First-principles data

compound  symmetry  system  theory  remark  result  measured
copper indium sulfide  R3m, rhombohedral  (11$\bar{2}$0)-oriented surface, 3.9 Å thick film  DFT (r2SCAN)  -  VBM depth below vacuum 5.6 eV  CuInS2 (I-42d): ionisation energy 5.05 eV
Cu1 P2 Zr1  P4/nmm, tetragonal  (100)-oriented surface, 5.3 Å thick film  PET-OMAD-S (machine-learned potential)  -  γ$_{surf}$ 1.6 J/m2  -
Cu1 Pd3 Zn1  Cmcm, orthorhombic  (001)-oriented surface, 6.1 Å thick film  r²SCAN+SOC  -  work function Φ 4.9 eV  -
HfO2  P42/nmc  -  WC  -  mean atomic volume 11 Å^3/atom  HfO2 (P21/c): volume 11.53 Å³/atom (diffraction)
ordered Sc$_{0.75}$Ga$_{0.25}$N  C2/m, monoclinic  -  hybrid DFT (HSE06)  -  calculated maximum bandgap in the neighbourhood of the Fermi energy 1.644 eV; calculated gap between the highest occupied and lowest unoccupied levels 1.644 eV  -
Cd1 Mg3 O8 Sn2  C2/m, monoclinic  neutral vacancy on the Sn sublattice (VSn), supercell of 28 atoms  TPSS  -  total spin magnetic moment of the cell 4 μB; maximum atom-resolved spin moment 0.625 μB  -
D019 WIr$_3$  -  (10$\bar{1}$0)-oriented surface, 9.5 Å thick film  hybrid DFT (HSE06)  -  work function Φ 5.1 eV  -
Sc3Pt2Ag3  P-62m  (10-10) surface, 18.8 Å film  DFT (r2SCAN)  -  mean nearest-neighbor separation 2.737 angstrom; film thickness measured between the outermost atomic centers 17.18 angstrom; shortest interatomic contact 2.629 angstrom  -
TiTa  Cmmm  (100) surface, 6.9 Å film  r²SCAN+SOC  doubtful: the cells may differ in a second way, such as a distortion that only some of them made, so their differences needn't come from the stated change  work function Φ 4.8 eV  -
NbMoCo4  P-3m1  (10-10) surface, 8.1 Å film  DFT (r2SCAN)  doubtful  work function Φ 4.3 eV  -
As1 Ga2 In5 P6  R3m, rhombohedral  Ga-site Al (AlGa) (next to 4 P), on 1 of 6 sublattice sites  HISS  -  calculated maximum bandgap in the neighbourhood of the Fermi energy 1.420 eV; calculated gap between the highest occupied and lowest unoccupied levels 1.420 eV  -
Mg1 Pd4 Sb3 Sr2  P$\bar{4}$m2, tetragonal  neutral vacancy on the Sb sublattice (VSb) (5-fold site), supercell of 30 atoms  OFR2  -  DOS within ~0.4 eV of E$_F$ 0.428 states/eV per atom  -
La2 Zn2 Zr3  R3m, rhombohedral  (11$\bar{2}$0)-oriented surface, 7.6 Å thick film  r²SCAN+SOC  -  DOS within ~0.2 eV of E$_F$ 1.105 states/eV per atom  -
RhNiCuZn  F-43m  -  MACE-MPA-0 (machine-learned potential)  -  Hill-averaged shear modulus G$_H$ 42.45 GPa; VRH-averaged elastic modulus E 117.3 GPa; elastic constant C$_{11}$ 177.3 GPa; elastic constant C$_{12}$ 158.3 GPa; elastic constant C$_{44}$ 100.6 GPa; Poisson's ratio (Voigt–Reuss–Hill average) 0.381  -
Mo1 S2 Se2 Ta1  Pmc2$_1$, orthorhombic  neutral vacancy on the S sublattice (VS) (next to 1 Mo and 2 Ta), supercell of 24 atoms  r²SCAN+D3(BJ)  -  average nearest-neighbor outward relaxation at the defect site -0.099 angstrom; maximum change in position of a host atom 0.135 angstrom  -
Ni1 O6 Pb1 Tl2  C2, monoclinic  neutral vacancy on the O sublattice (VO) (site 2 of 3), supercell of 30 atoms  DFT (r2SCAN)  -  DOS within ~0.4 eV of E$_F$ 0.224 states/eV per atom; spin polarization near the Fermi level -5.20 %; total spin magnetic moment of the cell 2 μB; maximum atom-resolved spin moment 1.563 μB  -
Ga5Ge  Cmmm  (010) surface, 6.0 Å film  DFT (PBEsol)  -  calculated energy band gap 0.0 eV  -
Co1 Sn1 U1  P$\bar{6}$2m, hexagonal  (10$\bar{1}$0)-oriented surface, 12.0 Å thick film  DFT (LDA)  -  DOS within ~0.2 eV of E$_F$ 2.054 states/eV per atom; spin polarization near the Fermi level 68.11 %  -
Co1 Si2 Ta2  C2/m, monoclinic  Co-site Pt (PtCo), on 1 of 6 sublattice sites  DFT (LDA)  -  DOS within ~0.4 eV of E$_F$ 0.487 states/eV per atom  -
Ga1 Ni2 Sc3  P4/mmm, tetragonal  (110)-oriented surface, 4.5 Å thick film  DFT (r2SCAN)  -  γ$_{surf}$ 1.3 J/m2  -
Se8 Sn2 Ta1 V1  P2/m, monoclinic  Se-site Te (Te$_{\mathrm{Se}}$) (next to 1 Sn and 2 Ta), on 1 of 16 sublattice sites  DFT (LDA)  doubtful: the cells may differ in a second way, such as a distortion that only some of them made, so their differences needn't come from the stated change  spin polarization near the Fermi level 26.91 %; total spin magnetic moment of the cell 1.455 μB; maximum atom-resolved spin moment 0.991 μB  -
ordered MgIn$_{0.8}$Al$_{0.2}$  P4/mmm, tetragonal  (110)-oriented surface, 6.8 Å thick film  DFT (PBEsol)  -  DOS within ~0.2 eV of E$_F$ 0.492 states/eV per atom  -
Fe4 Ru1 Ti5  P4/mmm, tetragonal  (110)-oriented surface, 4.2 Å thick film  DFT (r2SCAN)  -  work function Φ 4.3 eV  -
In1 Sc1 Se3 Zn1  Cmcm, orthorhombic  (110)-oriented surface, 3.7 Å thick film  PET-OMat-S (machine-learned potential)  -  γ$_{surf}$ 0.4 J/m2  -
C15 TaCr$_2$  -  Cr-site Zr (ZrCr), on 1 of 16 sublattice sites  DFT (r2SCAN)  -  DOS within ~0.4 eV of E$_F$ 0.846 states/eV per atom  -
Hf2 Sn1  I4/mmm, tetragonal  (001)-oriented surface, 14.4 Å thick film  DFT (r2SCAN)  -  DOS within ~0.2 eV of E$_F$ 1.103 states/eV per atom  -
double perovskite MgLa$_2$PtO$_6$  -  Mg-site Cu (CuMg), on 1 of 4 sublattice sites  DFT (PBEsol)  -  total spin magnetic moment of the cell 1 μB; maximum atom-resolved spin moment 0.531 μB  -
Na4SiCN4  C2/m  -  DFT (LDA)  -  formation enthalpy -0.5 eV per atom  -
Ca3 Co4 Ga2  C2/m, monoclinic  (010)-oriented surface, 8.2 Å thick film  DFT (r2SCAN)  -  total magnetic moment per atom 0.5 μB per atom  -
Al4 Ba1 Ca1 Se4 Te4  C222, orthorhombic  -  hybrid DFT (HSE06)  -  average bond length from Ca to its 8 closest atoms 3.357 angstrom  -
As4 Ga2 In5 P3  Cm, monoclinic  neutral vacancy on the As sublattice (VAs) (site 2 of 4), supercell of 42 atoms  DFT (r2SCAN)  -  average nearest-neighbor outward relaxation at the defect site -0.240 angstrom; maximum change in position of a host atom 0.427 angstrom  -
In2PSb  C2  -  PET-OMat-S+D3(BJ) (machine-learned potential)  -  bulk modulus B 50 GPa  -